Sn₂AsTeSe₃ (C2) / SevenNet-0 (machine-learned potential) / min. optical phonon freq. at Γ (imag. as negative): -64.46 cm⁻¹
Cr₃AgO₈ (C2/m) / r2SCAN meta-GGA (remark: doubtful: it includes the strain energy of another functional's geometry) / formation energy from the elements: -1.7 eV atom⁻¹
Cu2ZnSnS4 (Pmn21) / r2SCAN meta-GGA / V/N: 20 Å³/atom [measured: Cu2ZnSnS4 (I-4): volume 20.02 Å³/atom (293 K, diffraction)]
Ta₂NbSiC₄ (P3m1) / DFT-LDA / density of states N(E) averaged over approximately EF ± 0.2 eV: 0.480 states/eV per atom
C₄H₁₄Br₂CoN₂O₆ (P2₁/c) / r2SCAN meta-GGA (remark: doubtful) / hole effective mass (harmonic mean over directions): 5.158 m₀
SrCaFeN2 (C2/m), -2.25% uniaxial strain along [100], other dimensions held / DFT (PBEsol) / total magnetic moment per atom: 0.0 μB/atom
Tb3Ga5O12 (Ia-3d) / r²SCANh / largest local spin magnetic moment μ_spin: 5.935 μB
Au₂Mn (I4/mmm) / DFT (PBEsol) / total magnetic moment per atom: 1.3 μB/atom [measured: saturation moment per atom 1.16 μB (in a saturating field, field-induced ferromagnetic state, above 20 kOe)]
MgTaCo₂ (Fm-3m), lattice parameters set to MgTaRu₂ values / HSE06 hybrid DFT / total magnetic moment per atom: 0.6 μB/atom
Ba₂CaSe₂F₂ (P-4m2) / HSE06 hybrid DFT / calculated smallest direct gap: 3.744 eV
Ag₃InSn₃Bi (Pmm2), under 4.5 GPa / HSE06 hybrid DFT / calculated bandgap: 0.0 eV
Zr₄N₃ (R3m) / MACE-MPA-0 (machine-learned potential) (remark: without LO-TO splitting) / highest Γ-point phonon frequency: 519 cm⁻¹
TiPt₄S₄Se₆ (P3m1) / HSE06+D3(BJ) (remark: doubtful: it includes the strain energy of another functional's geometry) / formation energy from the elements: -0.6 eV atom⁻¹
Au₃Ga (Immm) / optB86b-vdW / density of states N(E) averaged over approximately EF ± 0.2 eV: 0.231 states/eV per atom / mean Fermi velocity ⟨vF⟩: 8.429 10⁵ m/s
ZnInGaSe₃Te (P1), P1 chemical order, 67% hetero-pairs / HSE06 hybrid DFT / calculated bandgap: 1.9 eV
HfNi₄Li (F-43m) / SevenNet-l3i5 (machine-learned potential) / B0: 176 GPa
Zr₂NiGeSi (C2/m) / r2SCAN meta-GGA / formation energy from the elements: -0.9 eV atom⁻¹
TiNbMo₃Al₃ (Pmm2), shear strain of +1.5% between the [100] and [001] directions / SevenNet-l3i5 (machine-learned potential) / total energy per atom referenced to zero strain: 0.825 meV per atom / shearing stress (τ): 1.087 GPa
HfMoN₂ (P-6m2), -2.25% biaxial strain in (10-10), no Poisson relaxation / r2SCAN meta-GGA / calculated bandgap: 0.0 eV
MgMnTeO₆ (P312), under 8 GPa / r2SCAN meta-GGA (remark: not the ground state) / hole effective mass (harmonic mean over directions): 2.623 m₀ / largest local spin magnetic moment μ_spin: 2.764 μB
Ti5In (Cmmm), +1.5% uniaxial strain along [010] / mBEEF / density of states N(E) averaged over approximately EF ± 0.2 eV: 1.308 states/eV per atom
MnFe₃Co₃Pt (P4mm), (001) in-plane biaxial strain of -1% / PET-OMat-S (machine-learned potential) (remark: not the ground state) / V/N: 12 Å³/atom
GaSe (P63/mmc) / PBEsol+D3(BJ) / formation energy from the elements: -0.3 eV atom⁻¹ [measured: GaSe (phase not stated): formation enthalpy -146.4 kJ/mol (298 K)]
Ca₂Pd₃AgGa₄ (P-4m2), (001) in-plane biaxial strain of -0.5% / r2SCAN meta-GGA / lattice parameter along the a axis: 4.170 Å / unit-cell parameter c: 10.98 Å / crystallographic density Dx: 6.837 g/cm³ / mean NN distance: 2.662 Å / minimum first-shell coordination distance d_min of Ga: 2.498 Å / d_max from Ga to its first coordination shell: 2.577 Å
NiCdC6N6 (Fm-3m) / r2SCAN meta-GGA / Hill-averaged Poisson ratio: 0.387
Au₂AgCu₂In₂ (C2/m) / PET-OMAD-S (machine-learned potential) (remark: without LO-TO splitting) / highest Γ-point phonon frequency: 162 cm⁻¹
Ni7Ga (I4/mmm), on the lattice of Fe7Ga / PBEsol+DMFT / largest paramagnetic-state d-shell local moment at long times: 0.435 μB / largest instantaneous d-electron local moment: 1.046 μB / QP mass enhancement: 2.328
PtGe2 (Pnnm) / r2SCAN meta-GGA / V/N: 18 Å³/atom [measured: volume 17.39 Å³/atom (diffraction)]
Zr₃NbMg₂C₂ (P3m1) / LAK (remark: doubtful: it includes the strain energy of another functional's geometry) / formation energy from the elements: -0.5 eV atom⁻¹
Ta₄VW (C2/m), shear strain of +0.75% between the [010] and [001] directions / DFT (PBEsol) / density of states N(E) averaged over approximately EF ± 0.2 eV: 1.208 states/eV per atom / total energy per atom referenced to zero strain: 0.172 meV per atom / shearing stress (τ): 0.447 GPa
NaCaScF₆ (P3) / HSE06+BSE / EB of the lowest-lying direct exciton: 2.333 eV / photon energy of the first optically allowed exciton resonance: 6.921 eV / refractive index at 589 nm including excitonic effects: 1.631
CuAlF₆ (P-3), (0001) in-plane biaxial strain of -2.4% / HSE06 hybrid DFT (remark: doubtful) / calculated bandgap: 3.5 eV